How well do first-principles methods describe Ca3CuIrO6 (C2/c)?

Volume: calculated: r2SCAN 12.27 Å³/atom | expt.: 12.33 Å³/atom (diffraction)